First-principles data

DFT-r2SCAN predicts that lead(IV) oxide (I41/amd) (+1% biaxial strain in the (100) plane) (remark: doubtful: the gap is so narrow that the bands may be crossed or inverted) has a computed lowest direct band-gap energy E_dir of 0.414 eV.

rev-vdW-DF2+SOC gives Ce2PdPt5Al4 (Cmmm) a computed E_g of 0.00 eV.

DFT-r2SCAN gives CrAl12 (Im-3) a bulk elastic modulus of 96 GPa.

DFT-HSE06 gives Lu2NO (R-3m) (remark: doubtful: it includes the strain energy of another functional's geometry) a ΔH_f of -2.42 eV atom⁻¹.

rVV10 gives C12H10Cl2HgN2O4 (P-1) (-3% biaxial strain in the (001) plane) a V/N of 10.7 Å³/atom. As measured, unstrained C12H10Cl2HgN2O4 (P-1) has a volume of 11.63 Å³/atom (298 K, diffraction).

rev-vdW-DF2 predicts that C2H2BClF3N (P-1) (at 1.5 GPa) (remark: doubtful) has an electron band mass of 6.42 mₑ.

DFT-HSE06 predicts that zirconium niobium carbide (ZrNbC2) (P-3m1) has a computed E_g of 0.00 eV.

optB88-vdW predicts that ZrMo2Se8 (P-3m1) (remark: doubtful: the gap is so narrow that the bands may be inverted) has an electron band mass of 0.76 mₑ.

DFT (LDA) predicts that monoclinic CBr4 (C2/c) (at 2 GPa) has an electron band mass of 1.91 mₑ.

DFT-HSE06 gives Li4Ba2SrCaP4 (C2/m) (-1.5% uniaxial strain along [100]) a maximum distance from Li to its first-shell neighbors of 2.620 Å and a mean ε_trans of 0.343 %.

SevenNet-0+D3(BJ) (machine-learned potential) gives silver indium fluoride (Ag2InF5) (Cmcm) a V/N of 18.0 Å³/atom.

DFT-r2SCAN gives In5GaP4Sb2 (Cm) a V/N of 27.6 Å³/atom.

DFT-HSE06 predicts that intermetallic Ca2Co3Cd (R-3m) (spins parallel) has a DOS near E_F (about ±0.2 eV) of 0.398 states/eV per atom, a spin polarization around the Fermi energy of 6.78 % and a maximum spin magnetic moment on a single atom of 1.908 μ_B.

optB88-vdW gives magnesia (Pm-3m) a directionally averaged hole effective mass (harmonic mean) of 1.357 mₑ.

r²SCAN+rVV10 gives Sc2SeTe2 (R-3m) a lattice parameter along the a axis of 3.995 Å, a lattice constant c of 29.79 Å, a crystal density of 5.130 g/cc, an average distance from each atom to its closest neighbor of 2.826 Å, a minimum first-shell distance around Sc of 2.817 Å and a maximum distance from Sc to its first-shell neighbors of 2.865 Å.

DFT-PBEsol predicts that HfRu4Zn2Ge (P4/mmm) has a DOS near E_F (about ±0.2 eV) of 0.979 states/eV per atom, an isotropic shear modulus μ (Hill approximation) of 97.32 GPa, a Hill-averaged Young's modulus of 254.4 GPa, an elastic stiffness constant C11 of 360.8 GPa, an elastic stiffness constant C12 of 120.2 GPa and an elastic stiffness constant C13 of 175.0 GPa.